DFT (PBE) gives BiNa (P4/mmm) a lowest optical phonon at the zone centre (negative if imaginary) of 109.2 cm⁻¹. DFT (PBEsol) gives ZnCdO₂ (R3̄m) (under 12 GPa pressure) a calculated smallest direct gap of 0.194 eV. DFT (PBE) predicts that NbTaP₄ (Cm) ([100] axis strained uniaxially by +1.5%) has an energy relative to the unstrained cell of 3.690 meV/atom and a uniaxial stress, positive in tension of 4.960 GPa. BLYP predicts that Sn₃SiO₈ (Cmmm) (+2% (100) biaxial strain) has a mean electron effective mass of 0.19 electron masses. DFT (PBEsol) gives rhombohedral Al₄C₃ (R3̄m) (+2% uniaxial deformation along [0001], cell otherwise fixed) a calculated smallest direct gap of 1.927 eV. Stillinger-Weber (force field) predicts that Hg₃Cd₃Se₂Te₄ (P3m1) has a shear modulus (Hill average) of 19.22 GPa, a Young's modulus (Hill average) of 50.58 GPa, an elastic constant C11 of 73.50 GPa, an elastic constant C12 of 32.62 GPa, an elastic constant C13 of 30.62 GPa and an elastic constant C33 of 77.32 GPa. rev-vdW-DF2 predicts that GaBN₂ (P3m1) (remark: doubtful) has a hole mass (harmonic mean over directions) of 0.527 m_e. PBE+D3(BJ) predicts that Al₂SeS (P6̄m2) (-3.6% biaxial strain in (0001), no Poisson relaxation) has a lowest optical phonon at the zone centre (negative if imaginary) of 30.38 cm⁻¹ and a mean electronic relative permittivity of 6.996. DFT (PBEsol) predicts that a two-dimensional crystal of CdSn₃O₄ (keeping the Sn₃ZnO₄ lattice) (remark: doubtful) has an ionization potential of 5.3 eV. PET-OMat-S (machine-learned potential) predicts that TiC (P6₃mc) has a volume of 12 Å³ per atom. As measured, TiC (Fm-3m) has a volume of 10.13 Å³/atom (diffraction). r2SCAN meta-GGA predicts that a two-dimensional crystal of GeSe (+6% in-plane biaxial strain) has an electron affinity of 3.8 eV. PW91 predicts that HfZr3O8 (I-42m) (-2.4% biaxial strain in the (001) plane) has a calculated band gap of 4.3 eV. DFT (PBE) predicts that TiZr₂HfO₈ (Cmmm) (-3% (001) biaxial strain) has a calculated band gap of 2.6 eV. DFT (PBEsol) predicts that Al₆Cu₂Ru (Fmmm) has a calculated band gap of 0.0 eV. DFT (PBE) gives SnGeSeTe (R3m) a hole mass (harmonic mean over directions) of 0.168 m_e, a shear modulus (Hill average) of 20.94 GPa, a Young's modulus (Hill average) of 51.58 GPa, an elastic constant C11 of 78.47 GPa and an elastic constant C12 of 19.71 GPa. DFT (PBE) gives TiFeH2 (Cmmm) (started as P2/m) (remark: not the ground state) a net magnetic moment of 0.1 μB per atom. PBE+D3(BJ) gives P (Cmce) a lowest optical phonon at the zone centre (negative if imaginary) of 87.46 cm⁻¹. BLYP predicts that ZrRu₂PbO₆ (P4/mmm) (remark: doubtful: it includes the strain energy of another functional's geometry) has a formation energy of -1.3 eV per atom. MACE-MPA-0 (machine-learned potential) predicts that ZrGe₂O₆ (C222) has a volume of 20 Å³ per atom. DFT (PBE) predicts that Cd5HgSe2Te4 (P3m1) (remark: without LO-TO splitting) has a highest zone-center phonon frequency of 178 cm⁻¹. DFT (PBE) gives WTiV2O8 (P2/m) (+1.5% uniaxial strain along [001]) a net magnetic moment of 0.3 μB per atom. B3LYP gives zinc-blende BN (+3% (111) biaxial strain) a calculated band gap of 6.4 eV. Experimentally, unstrained BN (cubic, F-43m) has a band gap of 6.17 eV (single crystal, indirect, derived from free exciton emission, cathodoluminescence). LAK gives C₃Si₅ (P3m1) a calculated band gap of 0.0 eV. MACE-MPA-0 (machine-learned potential) gives InKBrI (R3m) (under 1.5 GPa pressure) a volume of 38 Å³ per atom.